Simulation summary

## rock-salt BaSe
MS2 results
atomic volume: 36.3 Å^3/atom
observed: volume 35.94 Å³/atom (diffraction)

## γ-Ca2SiO4 (Pnma), -4.5% biaxial strain in the (001) plane, other dimensions held
CHGNet 0.3.0 (machine-learned potential) results
strain-induced change in total energy: 34.73 meV per atom
avg. in-plane stress (+ = tension): -9.696 GPa

## CaPd₂P₂ (#139), biaxially strained by +3% in the (001) plane
GGA-PBEsol results
electronic density of states near the Fermi level (within about 0.2 eV): 0.347 states/eV per atom
strain-induced change in total energy: 13.93 meV per atom
avg. in-plane stress (+ = tension): 4.412 GPa

## CdIn2Se2Te2 (C2), +1.5% uniaxial strain along [100]
mBJ results
calculated band gap Eg: 1.56 eV

## Na₂Ba₆BiSbO₁₂ (#148)
DFT-LDA results
conduction-band effective mass: 0.65 m_0

## CuF₂ (#61), uniaxial [100] strain of +0.5%
r2SCAN+rVV10 results
magnetic moment per atom: 0.00 Bohr magnetons per atom

## rock-salt InN
GGA-PBE results
incompressibility: 154 GPa
observed: bulk modulus 170 GPa (rocksalt)

## ordered Ba₀.₅Sr₀.₅NbO₃ (#123), under 10 GPa pressure
CHGNet 0.3.0 (machine-learned potential) results
atomic volume: 13.3 Å^3/atom

## CuBi (P63/mmc), +2.4% uniaxial strain along [1-100]
PET-MAD-S 1.6 (machine-learned potential) results
atomic volume: 21.4 Å^3/atom

## rhombohedral Bi2Se3 (R-3m)
HSE06@PBE results
calculated band gap Eg: 0.52 eV
observed: band gap 0.3 eV (quintuple-layer structure, ARPES)

## Zn₇S₆Se (#44)
DFT-LDA results
atomic volume: 19.0 Å^3/atom

## NbTi₃Si₂Ge₂ (#47)
MACE-MPA-0 (machine-learned potential) results
arithmetic mean of the Voigt and Reuss shear moduli: 49.18 GPa
VRH-averaged elastic modulus E: 131.6 GPa

## tetradymite-type Sb₂SeTe₂, biaxially strained by +2% in the (0001) plane
MACE-MPA-0+D3(BJ) (machine-learned potential) results
remark: without LO-TO splitting
highest phonon wavenumber at q = 0 (without LO–TO splitting): 173 cm⁻¹
observed: unstrained Sb2SeTe2 (rhombohedral tetradymite-type, R-3m): highest zone-centre phonon 168 cm⁻¹ (300 K, polarised micro-Raman)

## Mg₃Cd₂ZnSe₆ (#1), P1-ordered, unlike-pair fraction 60%
SevenNet-0+D3(BJ) (machine-learned potential) results
transverse sound velocity vt of the polycrystalline aggregate: 1.846 km s⁻¹
elastic Debye temperature θD: 208.3 K

## Ba₂V₃O₉ (#4)
PBE+U results
atomic volume: 15.7 Å^3/atom
observed: volume 14.70 Å³/atom (diffraction)

## MnFe₆Co (#123), biaxially strained by -0.5% in the (001) plane
GGA-PBEsol results
electronic density of states near the Fermi level (within about 0.2 eV): 0.927 states/eV per atom
DOS spin polarization near EF: 28.11 %
maximum spin magnetic moment on a single atom: 2.276 Bohr magnetons

## ScInN2 (C2/m)
GGA-PBE results
atomic volume: 12.3 Å^3/atom

## Au₂PbSnO₄ (#164), under 2.5 GPa pressure
GGA-PBE results
calculated band gap Eg: 0.00 eV

## AuCu3-type ThSn3 (Pm-3m), -1% biaxial strain in the (001) plane
rSCAN results
atomic volume: 26.5 Å^3/atom
observed: unstrained ThSn3 (Pm-3m): volume 26.31 Å³/atom (diffraction)

## FeCoNi (#44)
DFT-LDA results
magnetic moment per atom: 1.63 Bohr magnetons per atom
observed: Fe0.333Co0.333Ni0.333 (alloy, Fm-3m): saturation moment per atom 1.702 μB (5 K, SQUID magnetometry)

## WVO₄ (#65)
CHGNet 0.3.0 (machine-learned potential) results
remark: doubtful: it relaxed to a cell whose proportions differ from the given one's by over 8%; without LO-TO splitting
highest phonon wavenumber at q = 0 (without LO–TO splitting): 613 cm⁻¹

## SnZnO₂ (#12)
DFT-LDA results
remark: doubtful: it includes the strain energy of another functional's geometry
E_f: -1.34 eV/atom

## ordered PbZr₀.₅Ti₀.₅O₃ (#123)
DFT-LDA results
E_f: -2.71 eV/atom

## HfW₄C₅ (#166)
PET-OMat-S (machine-learned potential) results
incompressibility: 312 GPa

## CoAsP (#4), biaxially strained by -2.4% in the (001) plane
GGA-PBE results
strain-induced change in total energy: 18.88 meV per atom

## SnGeO4 (P21/c), -0.5% biaxial strain in the (001) plane
GGA-PBEsol results
maximum first-shell Ge–neighbour separation r_max: 1.944 Å
εzz (z normal to the (001) plane): 0.386 %

## NaCl-type TlBr, uniaxial [001] strain of +2.4%
GGA-PBE results
atomic volume: 39.4 Å^3/atom
observed: unstrained TlBr (Pm-3m): volume 31.52 Å³/atom (diffraction)

## Cs₂SnPbI₆ (#83)
GGA-PBEsol results
calculated minimum direct band gap: 0.742 eV
observed: CsPb0.5Sn0.5I3 (alloy, Pnma): band gap 1.34 eV (film, optical absorption)

## Bi₂SbSe₃ (#164)
r2SCAN meta-GGA results
lattice constant a: 4.544 Å
lattice parameter c: 9.161 Å
ρ: 7.873 g/cm^3
mean NN distance: 3.025 Å

## ordered BaZr₀.₅Ti₀.₅O₃ (#123), biaxially strained by -2.4% in the (110) plane
GLLB-SC results
calculated band gap Eg: 4.39 eV
observed: unstrained BaZr0.5Ti0.5O3 (alloy, Pm-3m): band gap 3.3 eV (diffuse reflectance)

## Y2Sc3InAs6 (Cm)
PET-OMat-S (machine-learned potential) results
incompressibility: 74 GPa

## ordered InGa₀.₅Al₀.₅S₃ (#187), under 1 GPa pressure
PET-OMAD-S (machine-learned potential) results
remark: without LO-TO splitting
highest phonon wavenumber at q = 0 (without LO–TO splitting): 453 cm⁻¹